With r2SCAN+rVV10, we obtain for CsY$_{10}$O$_{10}$ in No. 139 (remark: the magnetic order is undecided) a net spin moment of 0.0 μB/atom.
With r2SCAN+rVV10, we obtain for In$_{2}$Se$_{3}$ in No. 8 a mean atomic volume of 26 Å³ per atom. Experiment gives In2Se3 (R-3m) a volume of 27.85 Å³/atom (diffraction).
Calculations on Ta$_{12}$InGa$_{3}$C$_{8}$Sb in No. 156 with r2SCAN meta-GGA yield a ρ$_{calc}$ of 12.94 g/cm³, an E$_{compound}$ − E$_{competing}$ phases of 58 meV atom⁻¹, a cohesive energy of the solid of 7.36 eV/atom and a DOS at E$_{F}$ of 0.16 per eV per atom.
With r2SCAN meta-GGA, we obtain for La$_{2}$RhTaO$_{7}$ in No. 74 a bulk elastic modulus of 185 GPa.